First-principles data

orthorhombic AlYO3 by SCAN → theoretical band gap 6.33 eV
Sn6CuAu3Ni2 (P-31m) by vdW-DF-cx → theoretical band gap 0.00 eV
antifluorite Mg2Si, niobium dopant on a magnesium site (NbMg), 6.25% Nb by PBEsol+DMFT → largest lasting moment of a d shell in the paramagnet 0.847 μB, largest instantaneous moment of a d shell 2.001 μB
CoFe5 (P-3m1) by r2SCAN+rVV10 → density of states within about 0.4 eV of the Fermi level 1.346 states/eV per atom
Ta2NbWS8 (Pmm2), neutral W-on-Ta antisite (site 1 of 2), 24-atom cell, from the pure elements by PET-OMat-S (machine-learned potential) (remark: doubtful: it includes the strain energy of another functional's geometry) → formation energy 0.67 eV
InScS2, (11-20) thin film, about 7 Å thick (on the ordered crystal's own axes) by PBEsol → lattice constant a 6.353 Å, lattice constant b 7.712 Å, mean distance to the nearest neighbour 2.511 Å, height between the outermost atoms 6.077 Å
Ca3Pd4Al4 (I-42m), neutral Ca vacancy, 33-atom cell by LDA → density of states within about 0.4 eV of the Fermi level 0.479 states/eV per atom
RuTi2(100) slab (I4/mmm), 6.1 Å film by vdW-DF-cx → density of states within about 0.2 eV of the Fermi level 1.287 states/eV per atom
ZrLu2O5, (001) thin film, about 11 Å thick (on the ordered crystal's own axes), with Sc for the outermost Lu by HSE06 → theoretical smallest direct gap 5.053 eV
Sc2LuYO6 (R3), neutral lutetium vacancy defect (VLu), 40-atom cell, from the pure elements by r2SCAN → formation energy 13.98 eV
CrRbI3 (C2/m) by PBEsol → volume 35.9 Å³ per atom; vs expt.: CrRbI3 (C2): volume 37.65 Å³/atom (diffraction)
Zn3AgBa4 (Pmm2), neutral silver vacancy defect (VAg), 32-atom cell by r2SCAN → mean outward shift of the defect site's first shell of neighbours 0.074 Å, largest shift of a host atom 0.126 Å
Zn4CdS2Se3 (Imm2) by r2SCAN → hole mass (harmonic mean over directions) 0.356 m_e
W2Ca3N6, (101) thin film, about 8 Å thick (on the ordered crystal's own axes), with As for the outermost N by PBEsol → mean distance to the nearest neighbour 2.046 Å, height between the outermost atoms 9.319 Å, distance from a replaced site to the nearest atom of the rest of the film 2.436 Å
Hg2AuAg3O8 (P-1) by PBEsol → energy of mixing from Ag2HgO4 and Au2HgO4 in the I41/a structure -3.571 meV/atom
chalcopyrite GaAgSe2, carbon dopant on a selenium site (CSe), 1 in 16 by vdW-DF-cx → theoretical widest gap near the Fermi level 0.408 eV, theoretical gap between filled and empty levels 0.047 eV; vs expt.: undoped GaAgSe2 (chalcopyrite, I-42d): band gap 1.74 eV (direct)
Cu2ZnSnS4 (I-4), Se substituting for Cu (site 1 of 2), 1 in 8 by HSE06 (remark: doubtful: a hybrid seldom loses a moment, so this one has probably kept a false state from its start) → theoretical widest gap near the Fermi level 1.007 eV, theoretical gap between filled and empty levels 0.000 eV, net spin moment of the cell 0.000 μB, largest spin moment on one atom 0.000 μB
MnRb2Se2 (Ibam) by DD-r2SCANH (remark: not the ground state) → theoretical widest gap near the Fermi level 3.341 eV, theoretical gap between filled and empty levels 3.341 eV, largest spin moment on one atom 4.519 μB
Ga2Zn3Si3N8 (Cmm2), aluminum dopant on a zinc site (AlZn) (4-fold site), 1 in 6 by PBEsol (remark: doubtful) → net spin moment of the cell 0.474 μB, largest spin moment on one atom 0.019 μB
orthorhombic CuGeO3, nanosheet, 1 layer by rMS-RPBEl (remark: not the ground state) → largest spin moment on one atom 0.657 μB
Rh2CuAl8 (C2/m), (010) surface, 6.8 Å film by HISS → work function 4.42 eV
NbRbFr2Te4(100) slab (I-42m), 18.4 Å film by HSE06 (remark: doubtful: the cells may differ in a second way, such as a distortion that only some of them made, so their differences needn't come from the stated change) → mean distance to the nearest neighbour 3.071 Å, distance between the film's outermost nuclei 17.52 Å
Cu2MgCa2 (P-3m1) by AM05 → density of states within about 0.4 eV of the Fermi level 0.677 states/eV per atom
Nb2Se, (100) film, about 14 Å thick, with Ta for the outermost Nb by PBEsol → work function 4.04 eV